Computed values

According to DFT-HSE06, Bi24O41As2 (P222) has a computed fundamental gap including spin–orbit effects of 2.42 eV.

At the DD-r²SCANH with spin-orbit coupling level, β-zinc diphosphide (P2_1/c) shows a computed band-gap energy of 1.51 eV. In the lab, it shows a band gap of 1.6 eV (beta, monoclinic, exciton optical spectroscopy).

According to HSE06+D3, gallium sesquiselenide (R-3m) has a mass density of 6.04 g cm⁻³ and an E_compound − E_competing phases of 139 meV atom⁻¹.

According to AMSET without the carriers' screening of phonons (r²SCAN's bands fitted to HSE06's, with spin-orbit coupling), NbSe2I2 (C2/m) has a hole mobility at 600 K (AMSET) of 4 cm²/(V s), a peak thermoelectric power factor (PF) for holes calculated with AMSET at 600 K of 5.2 μW/(cm K²), an AMSET thermopower at 600 K for 10¹⁹ cm⁻³ hole doping of 537 μV K⁻¹, a p-type zT_max at 600 K for an assumed κ_lat of 0.29, a μh (AMSET, 600 K, second-best axis) of 5 cm²/(V s) and a polar optical phonon scattering rate of holes in the pure crystal at 600 K of 139.8 per ps.

According to DFT-r2SCAN, the CrNaP2S6 (100) surface (P2_1/c) has a surface energy σ of 0.06 J m⁻².

According to Boltzmann equation in r²SCAN, ilmenite CdTiO3 (R-3) has a Wigner coherence term as a fraction of the total lattice thermal conductivity at 300 K (r2SCAN, Boltzmann transport) of 7.00 %, a κph anisotropy ratio (max/min, 300 K, r2SCAN-BTE) of 1.16, a lattice thermal conductivity along the least conductive direction at 300 K (BTE, r2SCAN) of 5.57 W m-1 K-1, a mean phonon Γ/ω at 300 K (r2SCAN BTE) of 2.90 % and a lattice thermal conductivity (κxx + κyy + κzz)/3 at 300 K in r2SCAN of 6.2 W m-1 K-1.

At the r²SCAN+U level, MgMo2O7 (Pa-3) (remark: without LO-TO splitting) shows an ω_max(Γ) of 1015 1/cm.

At the r²SCAN+U level, Li4Ni3Ti3Sb2O16 (C2/m) shows a mass density of 4.64 g cm⁻³ and an E_compound − E_competing phases of 16 meV atom⁻¹.

At the DFT-r2SCAN level, InY2Se (P6_3/mmc) shows an atomic volume of 26.9 Å³/atom.

According to DFT-r2SCAN, the (201) surface of Ru5Si3 (Pbam) has a vacuum work function of 4.89 eV.

At the r²SCAN+rVV10 level, NdLaTe3 (Pnma) shows a κph,a (300 K, r2SCAN BTE) of 1.63 W m-1 K-1, a κ_lat,b (300 K, BTE, r2SCAN) of 2.17 W m-1 K-1, a c-axis lattice thermal conductivity at 300 K from the Boltzmann transport equation with r2SCAN of 1.12 W m-1 K-1, a phonon MFP at 50% of cumulative κL at 300 K from the Boltzmann transport equation with r2SCAN of 16.0 nm, an average lattice thermal conductivity κL at 300 K without isotope scattering (Boltzmann transport equation, r2SCAN) of 1.66 W m-1 K-1 and a relative weight of four-phonon processes in the scattering of heat-conducting phonons at 300 K (r2SCAN Boltzmann transport) of 6.1 %.

At the r²SCAN+U with the gap of HSE06, with independent particles level, Fe9Ca4O17 (P1) shows a film k at 248 nm of 0.82 and a film refractive index at 248 nm of 2.32.

According to Eliashberg theory (on r²SCAN's linear response, with PBEsol's spin-orbit correction), HfLa3O (Pm-3m) has a coherence length ξ of the defect-free superconductor from r2SCAN, with any correction for spin-orbit interaction of 150 nm, a product λ⟨ω²⟩ of EPC constant and mean square phonon frequency in r2SCAN, with any SOC correction of 96 meV² and an Allen-Dynes logarithmic average frequency ωln (r2SCAN, any SOC correction included) of 9.5 meV.

According to DFT-r2SCAN, V3C (P6_322) has a computed band-gap energy of 0.00 eV.

According to r²SCAN+rVV10, the CdEr4S7 (101) surface (Cm) has a surface energy σ of 0.76 J m⁻².

At the DFT-HSE06 level, silver diphosphide (P2_1/c) shows a magnetization M of 0.00 μB per atom.

At the DFT-HSE06 level, CrGeSbO6 (P4_2nm) (remark: without scattering by spins) shows a lattice thermal conductivity κa at 300 K (Boltzmann transport, HSE06 hybrid functional) of 32.06 W m-1 K-1, a lattice thermal conductivity along the b axis at 300 K from the Boltzmann transport equation with HSE06 of 32.06 W m-1 K-1, a lattice part of the thermal conductivity parallel to c at 300 K (Boltzmann transport theory, HSE06 hybrid DFT) of 40.36 W m-1 K-1, a directionally averaged lattice thermal conductivity κL of the isotopically pure crystal at 300 K from the HSE06 phonon BTE of 35.72 W m-1 K-1 and a largest principal value of the lattice thermal conductivity tensor at 300 K (HSE06, phonon BTE) of 40.36 W m-1 K-1.

According to DFT-r2SCAN, Pt2Sc2Li (P4/mbm) has a mass density of 8.67 g cm⁻³, an E_compound − E_competing phases of 55 meV atom⁻¹, an atomization energy per atom of 5.21 eV/atom and an electronic DOS g(EF) of 0.64 per eV per atom.

According to DFT-r2SCAN, Fe2CoAl2B2 (Cmmm) has a bulk modulus of 196 GPa.

At the HSEsol level, InPS4 (I-4) shows an atomic volume of 24.0 Å³/atom. Measurements on it find a volume of 23.87 Å³/atom (diffraction).

According to Boltzmann equation in the hybrid HSE06, CaFe2O4-type strontium yttrate has a relative weight of the Wigner coherence term in κ_lat at 300 K (BTE with the HSE06 hybrid functional) of 12.01 %, a max-to-min anisotropy ratio of the phonon thermal conductivity at 300 K from HSE06 BTE calculations of 2.57, a κL along the lowest-κ direction at 300 K (HSE06, BTE) of 2.60 W m-1 K-1, an average phonon broadening relative to mode frequency at 300 K from the BTE with the HSE06 hybrid functional of 2.61 % and a κl,avg (HSE06, T = 300 K) of 4 W m-1 K-1. Measurements on it find a thermal conductivity of 7.6 W/(m K) (polycrystal, 99% dense, 300 K, laser flash with DSC heat capacity).

At the G0W0 from r²SCAN, before the exciton level, ordered In1.5Ga0.5O3 (Ia-3) shows a computed G0W0 band gap without excitonic effects of 3.07 eV.

At the Meep, on r²SCAN level, Zr4CuZn (P4/mcc) shows a wire grid polarizer contrast ratio at 193 nm of 11.0 dB and a TM transmittance of the wire-grid polarizer at 193 nm of 24 %.

At the r²SCAN+rVV10 level, Sr7Bi23O40 (C2/m) shows a mass density of 7.82 g cm⁻³, an E_compound − E_competing phases of 82 meV atom⁻¹, an atomization energy per atom of 4.29 eV/atom and an electronic DOS g(EF) of 0.12 per eV per atom.